Crystal & Symmetry & System & Theory & Remark & Result & measured \\
\hline
ZnSnF6 & R-3 & - & Boltzmann equation in the hybrid HSE06 & relaxed again to a volume 9% larger than its try's & share of the lattice thermal conductivity that is tunnelling between modes at 300 K by the Boltzmann equation in HSE06 11.54 %; ratio of the best direction's lattice thermal conductivity to the worst's at 300 K by the Boltzmann equation in HSE06 1.32; lattice thermal conductivity in its worst direction at 300 K by the Boltzmann equation in HSE06 2.86 W/(m K); mean width of the phonons, as a share of their frequency, in HSE06 at 300 K 4.0 %; mean lattice thermal conductivity in HSE06 at 300 K 3.17 W/(m K) & - \\
(110)-oriented A15 Mo3Ga surface & Pm-3n & - & r²SCAN & - & surface energy 2.86 J/m2 & - \\
stannite-type Cu2ZnGeS4 & - & - & AMSET without the carriers' screening of phonons (r2SCAN's bands fitted to HSE06's, with spin-orbit coupling) & - & mobility of electrons at 600 K by AMSET 128 cm²/(V s); peak power factor with electrons at 600 K by AMSET 9.5 μW/(cm K²); Seebeck coefficient with 10¹⁹ electrons per cm³ at 600 K by AMSET -226 μV/K; peak figure of merit with electrons at 600 K for an assumed lattice 0.36; mobility of electrons at 600 K by AMSET along the second-best axis 126 cm²/(V s); rate at which polar phonons scatter electrons in the pure crystal at 600 K 47.8 per ps & - \\
Heusler ScPd2In & - & - & r²SCAN & - & net moment 0.00 μB/atom & - \\
Hf3GeN & Cmcm & - & the Boltzmann equation for a metal (r2SCAN, scaled by Ziman's formula, with PBEsol's spin-orbit correction) & - & phonon-limited resistivity at 77 K by Ziman's formula in r2SCAN, with any correction for spin-orbit coupling 5.27 μΩ cm & - \\
Mg2HgTe3 & Imm2 & temperature: 600, bands: hse06, carriers: electrons, doping: 19 & strained cells' levels (r2SCAN, without spin-orbit coupling) & - & electrons' deformation potential 3.9 eV & - \\
SrCuSF & P4/nmm & - & HSE06 & - & volume 17.0 Å³/atom & volume = 16.94 Å³/atom (diffraction) \\
TiTa2C3 & Immm & (010) surface & r²SCAN & - & surface energy 1.79 J/m2 & - \\
S & P3_221 & - & the Bethe-Salpeter equation for an X-ray absorption spectrum (on r2SCAN's bands) & - & cross-section at the first peak of the S K edge by the Bethe-Salpeter equation 0.65 Mb & - \\
β-ZnC2O4 & - & - & Boltzmann equation in r2SCAN & - & mean width of the phonons, as a share of their frequency, at 300 K by the Boltzmann equation in r2SCAN 8.31 % & - \\
MgAuGa & P-62m & - & r2SCAN, with independent particles & - & film's extinction coefficient k at 193 nm 1.73; film's refractive index n at 193 nm 0.87 & - \\
Hf2Ti2C3 & C2/m & - & Ziman's formula (on r2SCAN's electron-phonon coupling, with PBEsol's spin-orbit correction) & - & rise of the phonon-limited resistivity with temperature at 300 K in r2SCAN, with any correction for spin-orbit coupling 0.478 % per K & - \\
CaAl2O4 & P63 & - & r2SCAN, harmonic & - & lowest optical phonon at Γ (negative if imaginary) by r2SCAN 54 cm⁻¹; highest phonon at Γ without the LO shift by r2SCAN 895 cm⁻¹; lowest phonon among the waves that double the cell (negative if imaginary) by r2SCAN 47 cm⁻¹; most imaginary phonon (negative, or 0 if there is none) by r2SCAN 0 cm⁻¹; top of the phonon spectrum by r2SCAN 926 cm⁻¹; mean phonon frequency by r2SCAN 440 cm⁻¹ & - \\
Ti4MnPd3 & P4/mmm & - & r²SCAN & - & volume 14.9 Å³/atom & - \\
MgSc2S3 & P-3m1 & - & r²SCAN & - & least plasma energy over polarisations 1.03 eV; ratio of the second-greatest to the greatest of the three principal plasma energies 1; share of sunlight that a flat surface absorbs 51 %; transmittance of daylight through a film 200 nm thick 0.00 %; plasmonic quality −ε1/ε2 at 555 nm 0.62; reflectance at 555 nm 48 % & - \\
CaGe4O9 & C2 & - & Boltzmann equation in r2SCAN & - & share of the lattice thermal conductivity that is tunnelling between modes at 300 K by the Boltzmann equation in r2SCAN 8.63 %; ratio of the best direction's lattice thermal conductivity to the worst's at 300 K by the Boltzmann equation in r2SCAN 2.47; lattice thermal conductivity in its worst direction at 300 K by the Boltzmann equation in r2SCAN 3.13 W/(m K); mean width of the phonons, as a share of their frequency, at 300 K by the Boltzmann equation in r2SCAN 1.92 %; mean lattice thermal conductivity in r2SCAN at 300 K 4.75 W/(m K) & - \\